Calculated properties

crystal & space group & system & experiment & functional & remark & result \\
\hline
2H-SnS2 & P-3m1 & at 3 GPa & SnS2 (P-3m1): thermal conductivity 3.45 W/(m K) (nanostructure, 16 nm, in the basal plane, 295 K, microfabricated thermoelectric measurement platform) & rev-vdW-DF2 & doubtful: two programs disagree under rev-vdW-DF2 & lattice thermal conductivity along the c axis at 300 K 3.860 W/(m K) \\
TiGe3 & I4/mmm & - & - & DFT (PBEsol) & - & density of states within about 0.2 eV of the Fermi level 0.612 states/eV per atom; mean Fermi velocity 4.593 10⁵ m/s \\
monoclinic K₂HSeI & No. 11 & - & - & PET-OMAD-S+D3(BJ) (machine-learned potential) & - & formation energy -1.13 eV/atom \\
tetragonal CoPd₃Ni₄ & No. 123 & - & - & r2SCAN meta-GGA & without LO-TO splitting & highest zone-center phonon frequency 259 cm-1 \\
rhombohedral In₆GaP₂As₅ & No. 160 & - & - & PET-OMAD-S (machine-learned potential) & - & shear modulus (Hill average) 26.85 GPa; Young's modulus (Hill average) 69.67 GPa; elastic constant C11 98.10 GPa; elastic constant C12 38.22 GPa; elastic constant C13 33.40 GPa; elastic constant C33 109.5 GPa \\
TaRh2 & Cmmm & - & - & PET-OMat-S (machine-learned potential) & - & formation energy -0.59 eV/atom \\
monoclinic LaZrN₂I & No. 11 & at 2 GPa & - & SevenNet-0+D3(BJ) (machine-learned potential) & doubtful: it relaxed to a cell whose proportions differ from the given one's by over 8% & lowest optical phonon at the zone centre (negative if imaginary) 43.84 cm⁻¹ \\
tetragonal ordered Si₃Mo₀.₅W₀.₅Co₂ & No. 139 & - & - & HSE06 hybrid DFT & - & formation energy -0.02 eV/atom \\